rVV10 run on MoVTe4 in P-6m2 finished: formation enthalpy = -0.20 eV per atom
evGW0@r2SCAN run on tetragonal Mg2Cs2PSb in No. 99 finished: calculated bandgap = 2.05 eV
LDA run on cubic In3AlN4 in No. 215, in the ScIn3N4 lattice finished: calculated minimum direct band gap = 0.228 eV
r2SCAN+D3(BJ)+SOC run on ZrCuGe2 in P4/nmm finished: V/N = 16.2 Å^3/atom
HSE run on orthorhombic AgTi in No. 51, -2.4% (010) biaxial strain finished: V/N = 17.0 Å^3/atom [experiment: unstrained AgTi (P4/mmm): volume 17.17 Å³/atom (diffraction)]
LDA run on fluorite-type SrF2, fluorite (C1) input geometry finished: formation enthalpy = -4.18 eV per atom [experiment: formation enthalpy -290 kcal/mol]
GGA-PBEsol run on tetragonal AlGaSc2N4 in No. 123 (remark: without LO-TO splitting) finished: highest Γ-point phonon frequency = 723 cm⁻¹
r²SCAN run on LiHg2TlSe2O2 in C2 finished: V/N = 20.8 Å^3/atom